DFT-PBEsol run on TiMoSi4 (space group F222), (110) facet, 4.1 Å film finished: work function Φ = 3.98 eV
DFT-PBE run on RhCo4Ni2 (space group R3m), (11-20) facet, 3.8 Å film finished: mean nearest-neighbour distance = 2.352 Å, slab thickness between the outermost nuclei = 2.609 Å, smallest interatomic separation = 2.237 Å
DFT-PBEsol run on YIn3, slab model of the (111) surface, about 10 Å thick, with Tl for the outermost In finished: work function Φ = 3.94 eV
DFT-PBE run on ZnGeN2 (space group P3m1), (11-20) surface, 4.8 Å film finished: surface formation energy = 1.21 J m⁻²
MACE-MPA-0 (machine-learned potential) run on In6PNAs2Sb2 (space group P1) finished: polycrystalline P-wave velocity = 3.873 km/s, polycrystalline transverse sound velocity = 1.976 km/s, Debye temperature derived from elastic moduli = 217.1 K
DFT-PBE run on FeNi2 (space group I4/mmm), (110) facet, 7.1 Å film finished: near-Fermi-level density of states (DOS, window half-width ≈ 0.2 eV) = 1.096 states/eV per atom, largest local magnetic moment (spin contribution) = 3.006 μB
PBE0+D3(BJ)-ATM run on 3R-WS2 (space group R3m), Se substituting for S (site 1 of 2), 1 in 24 finished: calculated largest gap near E_F = 2.224 eV, calculated energy separation between the highest filled and lowest empty states = 2.224 eV; vs observed: undoped WS2 (3R, R3m): optical gap 2.07 eV
DFT (LDA) run on In3Ga3Sb2As4 (space group Cm), (010) surface, 6.4 Å film finished: IP = 4.75 eV
MEAM (force field) run on Co5Ni (space group P2/m) finished: lowest optical-branch frequency at the BZ center (negative for an imaginary mode) = 133.5 cm⁻¹
rVV10 run on Li3AlGa2S3Se3 (space group Cm) finished: length of lattice vector a = 6.373 Å, cell length b = 11.02 Å, c lattice constant = 6.613 Å
vdW-DF-cx run on WMoGeSi3 (space group Amm2), (010) facet, 9.1 Å film finished: work function Φ = 4.46 eV
rSCAN run on Ge3Si5C4 (space group Pm) (remark: doubtful: it includes the strain energy of another functional's geometry) finished: E_form = 0.58 eV atom⁻¹
MACE-MPA-0 (machine-learned potential) run on MgSnCdZnO4 (space group Pmmm) finished: Voigt–Reuss–Hill shear modulus = 34.64 GPa, polycrystalline Young's modulus (Hill) = 94.71 GPa, highest Γ-point phonon frequency of the simulation cell = 407.1 cm⁻¹
DFT-PBEsol run on Ge2SSe (space group P21/m), sheet, 1 layer finished: calculated E_g^dir = 1.333 eV; vs observed: bulk Ge2SSe (alloy, Pnma): smallest direct gap 1.38 eV (polarised absorption and photoreflectance)
DFT-PBEsol run on Co2As (space group Pnma) finished: net magnetization = 0.10 μB per atom
DFT-PBE run on Na5C3N6 (space group Im-3m) (remark: doubtful) finished: near-Fermi-level density of states (DOS, window half-width ≈ 0.4 eV) = 0.363 states/eV per atom
SCAN run on 4H-tin disulfide, nanosheet, 1 layer finished: electron affinity = 5.21 eV; vs observed: SnS2 (P-3m1): electron affinity 4.24 eV
HSE06+D3(BJ)-ATM run on Hf2TiVO8 (space group P-1) finished: net magnetization = 0.08 μB per atom
DFT-r2SCAN run on 1:2 ordered perovskite barium magnesium niobate, V_O (q = 0) (next to 2 Nb), 30-atom cell finished: total magnetization of the cell = 0.001 μB, largest local magnetic moment (spin contribution) = 0.000 μB
RPBE run on GaAl (space group R-3m), (10-10) surface, 8.3 Å film (remark: doubtful) finished: near-Fermi-level density of states (DOS, window half-width ≈ 0.2 eV) = 0.409 states/eV per atom
DFT-PBE run on CuSnAs2 (space group I-42d), (110) facet, 6.2 Å film finished: near-Fermi-level density of states (DOS, window half-width ≈ 0.2 eV) = 0.329 states/eV per atom
PBE+D4 run on MgZnBr4 (space group P2/m), nanosheet, 1 layer finished: hole conductivity effective mass (directional harmonic mean) = 0.813 mₑ
PET-OMAD-S (machine-learned potential) run on ZrPtSe3Te (space group P3m1), Se_Pt (q = 0), 24-atom cell, from the pure elements (remark: doubtful: it includes the strain energy of another functional's geometry) finished: energy of formation = 1.58 eV
DFT-PBE run on AuCu3OS (space group R3m), Se_S, 1 in 4 finished: substitution energy E_sub = 0.46 eV
DFT-PBEsol run on CoNiSi2 (space group Pmn2_1), (100) facet, 9.4 Å film finished: near-Fermi-level density of states (DOS, window half-width ≈ 0.2 eV) = 0.424 states/eV per atom
LDA (VWN) run on BiSbS3 (space group P2_1/m) finished: average electron effective mass = 0.19 mₑ
DFT (LDA) run on CoPtSi4 (space group R-3m) finished: calculated energy gap = 0.00 eV
DFT-PBE run on Si7Ge (space group Cm), Si_Ge (q = 0), 32-atom cell, Si-rich finished: energy of formation = 0.15 eV
r2SCAN+SOC run on Ag3Cu3Sn2 (space group Pm) finished: near-Fermi-level density of states (DOS, window half-width ≈ 0.4 eV) = 0.255 states/eV per atom
DFT-PBE run on tetragonal YOCl (space group P4/nmm) finished: length of lattice vector a = 3.909 Å, c lattice constant = 6.757 Å, crystal density = 4.515 g/cc, mean nearest-neighbour distance = 2.531 Å, smallest interatomic separation = 2.251 Å; vs observed: a = 3.89, c = 6.59 Å (PbFCl type)
SevenNet-0 (machine-learned potential) run on TaIrCo2 (space group P4/mmm), V_Ta (q = 0), 32-atom cell, from the pure elements finished: energy of formation = 3.05 eV
r2SCAN+D3(BJ)-ATM run on SbI3Cl8 (space group P-1), O_Cl (site 2 of 4), 1 in 24 finished: calculated largest gap near E_F = 0.838 eV, calculated energy separation between the highest filled and lowest empty states = 0.539 eV